Computed values

Task: estimate the HSE06 result for the (010) monoclinic PtNi2 surface (C2/m) (3.7 Å thick) (remark: doubtful: it includes the strain energy of another functional's geometry).
Answer: γ_surf 1.8 J/m2

Task: estimate the BEEF-vdW result for Rh substituting for Ni (site 1 of 2) in SrNi4O8 (R-3m) (1 in 8).
Answer: electronic density of states near the Fermi level (within about 0.4 eV) 0.577 states/eV per atom, degree of spin polarisation around EF 44.85 %, cell spin magnetic moment 2.941 Bohr magnetons and largest on-site spin moment 1.143 Bohr magnetons

Task: estimate the r2SCAN result for Bi_Pb in orthorhombic BaCaPb (Pnma) (substitution level 1/8).
Answer: lattice parameter along the a axis 8.892 Å, b lattice parameter 5.357 Å, lattice constant c 9.780 Å, avg. dopant–NN distance (9 neighbors) 3.617 Å and relative change in volume per atom -0.154 %

Q: What does rVV10 give for a sheet of BaBi2O4 (R-3m) (1 layer)?
A: The cleavage energy Ecl is 0.4 J/m2.

Task: estimate the PBEsol result for Mn2Co5Ni (Cmmm).
Answer: electronic density of states near the Fermi level (within about 0.4 eV) 1.472 states/eV per atom, degree of spin polarisation around EF 38.66 % and largest on-site spin moment 2.207 Bohr magnetons

Q: What does PET-OMat-S (machine-learned potential) give for monoclinic La4ZrSc3Bi2Sb2 (C2)?
A: The Voigt–Reuss–Hill shear modulus is 25.58 GPa, the E_Hill is 67.09 GPa, the largest normal-mode wavenumber at the simulation cell's Brillouin-zone center is 207.4 cm⁻¹, the Poisson's ratio (Hill) is 0.311, the vL (polycrystal) is 3.708 km/s and the polycrystalline shear wave velocity is 1.941 km/s.

Q: What does MACE-MPA-0 (machine-learned potential) give for the (001) surface of Ti4PdS8 (I-4m2) (9.9 Å film)?
A: The γ_surf is 0.3 J/m2.

Task: estimate the rVV10 result for a sheet of ZrTe2 (R-3m) (1 layer).
Answer: formation enthalpy -0.7 eV/atom

Task: estimate the AM05 result for TaNbSnO6 (C2) (remark: doubtful: it includes the strain energy of another functional's geometry).
Answer: mixing enthalpy with respect to C2/c Ta2SnO6 and C2/c Nb2SnO6 0.436 meV atom⁻¹

Q: What does r²SCAN+D3(BJ) give for orthorhombic copper germanium sulfide (Cmc21)?
A: The calculated largest spacing between adjacent energy levels near the Fermi level is 0.696 eV and the calculated energy of the lowest unoccupied state relative to the highest occupied state is 0.696 eV.
As measured, Cu2GeS3 (Cc) has a band gap of 1.59 eV (exciton photoluminescence).

Task: estimate the r2SCAN result for Vac_Zn^{0} in monoclinic Sr2ZnGa2 (C2/m) (30-atom supercell).
Answer: average outward relaxation of the first-neighbor shell around the defect 0.203 Å and maximum atomic displacement in the host lattice 0.272 Å

Q: What does HSE06 give for Vac_O^{0} (site 1 of 6) in trigonal zinc oxide (P3m1) (36-atom supercell)?
A: The calculated largest spacing between adjacent energy levels near the Fermi level is 2.246 eV and the calculated energy of the lowest unoccupied state relative to the highest occupied state is 2.246 eV.
In the lab, undoped ZnO (P63mc) shows a band gap of 3.2 eV (300 K).

Q: What does PBEsol give for the (110) surface of ZnAl (P4/mmm) (11.9 Å film)?
A: The calculated band gap is 0.0 eV.

Task: estimate the r2SCAN result for the (11-20) surface of Sc3GeS2 (P-3m1) (3.7 Å film).
Answer: work function Φ 3.6 eV

Q: What does HSE06+D3 give for a sheet of InRhF6 (C2/m) (1 layer)?
A: The CBM depth below vacuum is 5.0 eV.

Q: What does LDA give for an ultrathin sheet of monoclinic MnGeS4 (C2/m) (1-layer-thick film) (remark: doubtful: it includes the strain energy of another functional's geometry)?
A: The formation enthalpy is -0.4 eV/atom.

Q: What does WC give for tetragonal SrPbBaBN3 (I4/mmm)?
A: The formation enthalpy is -0.6 eV/atom.

Task: estimate the MVS result for the (11-20) surface of B4PAs2Sb (R3m) (5.1 Å film).
Answer: calculated band gap 0.0 eV

Task: estimate the AM05 result for P_O (site 4 of 4) in orthorhombic SnAl4O7 (Pmn21) (substitution level 1/28) (remark: doubtful: it includes the strain energy of another functional's geometry).
Answer: energy of substitution 7.0 eV

Task: estimate the LDA result for an ultrathin sheet of rhombohedral ordered Hf0.75Ti0.25S2 (R-3m) (1-layer-thick film) (remark: doubtful: it includes the strain energy of another functional's geometry).
Answer: formation enthalpy -1.6 eV/atom

Task: estimate the PBEsol+DMFT result for an ultrathin sheet of monoclinic Ta2CrSe6 (C2/m) (number of layers: 2).
Answer: max. long-lived d moment (PM state) 2.941 Bohr magnetons and max. d-shell μ_inst 3.235 Bohr magnetons

Task: estimate the HSE06 result for the (110) monoclinic VPt4Pd2 surface (C2/m) (10.5 Å thick).
Answer: electronic density of states near the Fermi level (within about 0.2 eV) 0.499 states/eV per atom

Task: estimate the r2SCAN result for As_Te in NiAs-type magnesium telluride (substitution level 1/24).
Answer: energy of substitution 1.7 eV

Q: What does r²SCAN+rVV10 give for the (001) orthorhombic TaCo2B4 surface (Immm) (18.5 Å thick)?
A: The γ_surf is 3.1 J/m2.

Task: estimate the HSE12 result for Vac_Ga^{0} in rhombohedral YPt4GaAl2 (R-3m) (32-atom supercell).
Answer: electronic density of states near the Fermi level (within about 0.4 eV) 0.268 states/eV per atom

Q: What does r2SCAN give for monoclinic CaMg5Se6 (C2/m)?
A: The formation enthalpy is -1.6 eV/atom.

Task: estimate the PBEsol result for the (110) tetragonal Sc2S surface (P4/nmm) (10.2 Å thick).
Answer: electronic density of states near the Fermi level (within about 0.2 eV) 0.864 states/eV per atom

Q: What does HISS give for tetragonal Ti4Ru5Ge (P4/mmm)?
A: The calculated band gap is 0.0 eV.

Q: What does PBEsol give for Vac_Se^{0} in orthorhombic Sr2SnS3Se (Ama2) (28-atom cell, μi = μi(pure element))?
A: The formation energy E_f is 1.4 eV.

Task: estimate the BEEF-vdW result for a neutral Ga vacancy (site 2 of 3) in HfFe6Ga6 (Immm) (26-atom cell).
Answer: electronic density of states near the Fermi level (within about 0.4 eV) 0.655 states/eV per atom, degree of spin polarisation around EF -26.77 %, cell spin magnetic moment 22.7 Bohr magnetons and largest on-site spin moment 2.060 Bohr magnetons

Task: estimate the r2SCAN result for Ge_Sn in hexagonal Cu3Sn2Bi (P63/mmc) (substitution level 1/12).
Answer: energy of substitution 0.4 eV

Task: estimate the r²SCAN+SOC result for the (100) tetragonal BaMg2Si2 surface (I4/mmm) (11.5 Å thick) (remark: doubtful).
Answer: electronic density of states near the Fermi level (within about 0.2 eV) 0.338 states/eV per atom